Simulation summary

Within r2SCAN, NbCoAl (Cmcm, #63) is found to have a bulk elastic modulus of 173 GPa. A15 Mo3Os (Pm-3n) was studied in r2SCAN, where its bulk elastic modulus equals 306 GPa. Rb2Se (Pnma) was studied in r2SCAN+rVV10, where its bulk elastic modulus equals 16 GPa. VReRuGe (F4̄3m, #216) was studied in r2SCAN, where its bulk elastic modulus equals 279 GPa. CoO(OH) (Pmn21) was studied in r2SCAN+U, where its bulk elastic modulus equals 228 GPa. Mo₂CrB₆ (P6/mmm, #191) was studied in r2SCAN, where its bulk elastic modulus equals 281 GPa. Within r2SCAN+rVV10, Sc₂SnF₈ (P4/nmm, #129) is found to have a bulk elastic modulus of 27 GPa. Within r2SCAN, WC (R3̄m, #166) is found to have a bulk elastic modulus of 403 GPa. Experimentally, WC (P-6m2) has a bulk modulus of 421 GPa. Within r2SCAN+U, orthorhombic CrVO4 (Cmcm) is found to have a bulk elastic modulus of 109 GPa. As measured, it has a bulk modulus of 63 GPa (orthorhombic CrVO4-type (phase III), 300 K, high-pressure powder XRD). Within r2SCAN+rVV10, Ca₂PI (R3̄m, #166) is found to have a bulk elastic modulus of 38 GPa. Within r2SCAN, GdRu₂Si₂ (I4/mmm, #139) is found to have a bulk elastic modulus of 155 GPa. Cu₂ZnWO₅ (P4/n, #85) was studied in r2SCAN, where its bulk elastic modulus equals 111 GPa. Within r2SCAN+rVV10, CdP₈Te (P2, #3) is found to have a bulk elastic modulus of 28 GPa. Within r2SCAN, W₂Re₄B₃ (Ibam, #72) is found to have a bulk elastic modulus of 384 GPa. Li₆LuP₃ (P3̄m1, #164) was studied in r2SCAN, where its bulk elastic modulus equals 26 GPa. Rb₂SnTeO₆ (P3̄1c, #163) was studied in r2SCAN+rVV10, where its bulk elastic modulus equals 71 GPa. MnBe2P2 (P-3m1) was studied in r2SCAN+rVV10, where its bulk elastic modulus equals 96 GPa. Within PBE, NaCl (F-43m) is found to have a bulk elastic modulus of 17 GPa. When NaCl (Fm-3m) is measured, the bulk modulus is 25.1 GPa. Eu₂Si (Pnma, #62) was studied in r2SCAN, where its bulk elastic modulus equals 33 GPa. Tm₃Ni₇B₂ (R3̄m, #166) was studied in PBE, where its bulk elastic modulus equals 142 GPa. Within r2SCAN, GdTi₃Ni₃Sn₄ (R3m, #160) is found to have a bulk elastic modulus of 107 GPa. CuPdF₆ (P1̄, #2) was studied in r2SCAN, where its bulk elastic modulus equals 44 GPa. RbAuBr₄ (P2₁/c, #14) was studied in r2SCAN, where its bulk elastic modulus equals 11 GPa. Rh2Sb (Pnma) was studied in r2SCAN, where its bulk elastic modulus equals 183 GPa. SrPdPb (P6̄2m, #189) was studied in r2SCAN, where its bulk elastic modulus equals 57 GPa. Within r2SCAN+rVV10, KTl₂(CO₃)Cl (P6₃/mmc, #194) is found to have a bulk elastic modulus of 28 GPa. LiTiCu4 (F-43m) was studied in r2SCAN, where its bulk elastic modulus equals 121 GPa. Within PBE, HoRuGe (Pnma, #62) is found to have a bulk elastic modulus of 126 GPa. Within r2SCAN, LuPt₂In (Imm2, #44) is found to have a bulk elastic modulus of 144 GPa. Within r2SCAN+rVV10, CdSnSb2 (Pmc21) is found to have a bulk elastic modulus of 44 GPa. Within r2SCAN, V₂WRe₂ (I4mm, #107) (non-spin-polarized) is found to have a bulk elastic modulus of 305 GPa. ErTiGe (P4/nmm, #129) was studied in PBE, where its bulk elastic modulus equals 91 GPa.